Calculated properties

Experiment gives InN (P63mc) a = 3.533, c = 5.692 Å. indium nitride (InN) was studied in rev-vdW-DF2, where its unit-cell edge length a equals 3.559 Å and its unit cell dimension c equals 5.760 Å.
Measurements on PdLu (Pm-3m) find a = 3.422 Å (diffraction). Within SCAN, CsCl-type PdLu (space group No. 221) is found to have a unit-cell edge length a of 3.391 Å.
As measured, InLi (Fd-3m) has a = 6.8 Å (B32). Within optB86b-vdW, B32 InLi is found to have a unit-cell edge length a of 6.836 Å.
In experiments on AlTa2 (P42/mnm), a = 9.828, c = 5.232 Å (Nb2Al type). σ-AlTa₂ (space group No. 136) was studied in rev-vdW-DF2, where its unit-cell edge length a equals 9.890 Å and its unit cell dimension c equals 5.189 Å.
Ba2ZnV2O8 (space group P21/c) was studied in optB86b-vdW, where its unit-cell edge length a equals 7.886 Å, its b-axis lattice constant equals 16.129 Å, its unit cell dimension c equals 6.171 Å and its interaxial angle β equals 90.39 °.
In experiments on YAsO4 (I41/amd), a = 7.039, c = 6.272 Å (chernovite, single crystal). Within GGA-PBE, zircon-type YAsO4 (space group I41/amd) is found to have a unit-cell edge length a of 7.140 Å and a unit cell dimension c of 6.337 Å.
In experiments on CdSiO3 (P21/c), a = 6.946, b = 7.256, c = 15.07 Å (on the paper's own axes). monoclinic cadmium metasilicate (CdSiO₃) (space group No. 14) was studied in LAK, where its unit-cell edge length a equals 7.022 Å, its b-axis lattice constant equals 7.313 Å, its unit cell dimension c equals 15.226 Å and its interaxial angle β equals 94.84 °.
orthorhombic Au₃Y (space group No. 59) was studied in rVV10, where its unit-cell edge length a equals 5.078 Å, its b-axis lattice constant equals 6.293 Å and its unit cell dimension c equals 5.199 Å.
Measurements on USi2 (I41/amd) find a = 3.922, c = 14.154 Å (diffraction). Within r2SCAN+rVV10, ThSi2-type uranium disilicide is found to have a unit-cell edge length a of 3.932 Å and a unit cell dimension c of 14.378 Å.
In the lab, Zr2SnC (P63/mmc) shows a = 3.35, c = 14.57 Å (MAX phase). Within SCAN, zirconium tin carbide MAX phase is found to have a unit-cell edge length a of 3.376 Å and a unit cell dimension c of 14.548 Å.
Experiment gives Os4CeP12 (Im-3) a = 8.075 Å (skutterudite). Within SCAN, skutterudite Os₄CeP₁₂ is found to have a unit-cell edge length a of 8.046 Å.
Experiment gives CuBaSeF (P4/nmm) a = 4.239, c = 9.122 Å. tetragonal CuBaSeF (space group No. 129) was studied in SCAN, where its unit-cell edge length a equals 4.210 Å and its unit cell dimension c equals 9.152 Å.
Measurements on CuAl2O4 (Fd-3m) find a = 8.078 Å (spinel). Within GGA-PBE, copper aluminate spinel is found to have a unit-cell edge length a of 8.166 Å.
Measurements on CrF2 (P21/c) find a = 3.505 Å (diffraction cell quoted from ICSD 31827, on the paper's own axes). monoclinic chromium(II) fluoride (CrF₂) (space group No. 14) was studied in BLYP, where its unit-cell edge length a equals 3.773 Å, its b-axis lattice constant equals 4.792 Å, its unit cell dimension c equals 5.561 Å and its interaxial angle β equals 119.81 °.
When BaIrO3 (Pm-3m) is measured, a = 4.101 Å (diffraction). Within r2SCANh, cubic perovskite barium iridate is found to have a unit-cell edge length a of 4.015 Å.
When PbCO3 (Pnma) is measured, a = 6.141, b = 5.179, c = 8.492 Å (diffraction, on the paper's own axes). Within revPBE+D3, aragonite-type lead carbonate (remark: D3 may have made this false) is found to have a unit-cell edge length a of 6.244 Å, a b-axis lattice constant of 5.293 Å and a unit cell dimension c of 8.684 Å.